* monoclinic ordered Sn₀.₂₅Ge₀.₇₅Te (#12): DFT-r2SCAN calculated smallest direct gap 0.225 eV
* monoclinic CuCr₂S₂Te₂ (#8): DFT-HSE06 maximum local spin moment 3.219 Bohr magnetons
* GaAlNSb (P3m1): PET-OMat-S (machine-learned potential) average volume per atom 18.5 Å3/atom
* TiWN2 (Pmm2): SevenNet-l3i5 (machine-learned potential) average volume per atom 10.3 Å3/atom
* MgO2 (Pa-3), +1% biaxial strain in the (110) plane: DFT (LDA) softest optical mode frequency at q = 0 (negative if unstable) 218.7 cm-1, ε∞ (isotropic average) 3.012, isotropically averaged refractive index n(λ → ∞) 1.736
* ordered ZrTa₀.₅Nb₀.₅S₂Se₂, 2D sheet, +0.75% biaxial strain in its plane: GFN1-xTB (tight binding) mean density of states in a window of roughly ±0.2 eV centred on EF 1.050 states/eV per atom, strain energy per atom 0.843 meV/atom, avg. in-plane σ2D (tension > 0) 0.384 N/m
* MgCdZnO3 (P-3m1), +2% biaxial strain in the (11-20) plane, other dimensions held: DFT-HSE06 calculated band gap 2.35 eV
* demicheleite-(Cl) (BiSCl) (#62), -4.5% uniaxial strain along [010], other dimensions held: HSE06@PBE calculated band gap 2.50 eV; vs expt.: unstrained BiSCl (Pnma): band gap 1.89 eV (experimental value quoted from Springer Materials)
* orthorhombic BaPbHfZrO₆ (#47), +2% uniaxial strain along [010]: DFT-r2SCAN unit-cell parameter a 4.156 Å, b lattice parameter 6.012 Å, c-axis lattice parameter 5.853 Å, ρ_calc 8.066 g cm⁻³, mean nearest-neighbour distance 2.252 Å, shortest bond length from Pb to its first coordination sphere 2.926 Å
* trigonal In₂GaP₃ (#156), +1.2% shear strain between [1-100] and [11-20]: DFT-PBEsol mean nearest-neighbour distance 2.444 Å, shortest bond length from Ga to its first coordination sphere 2.350 Å, longest Ga bond length in the first coordination shell 2.451 Å
* ordered GaTe₀.₅Se₀.₂₅S₀.₂₅, 2D sheet: DFT-PBEsol calculated smallest direct gap 1.535 eV
* tetragonal Ti₄Nb₃Al₉ (#123), -3% biaxial strain in the (001) plane, other dimensions held: revTPSS (remark: doubtful) strain energy per atom 31.36 meV/atom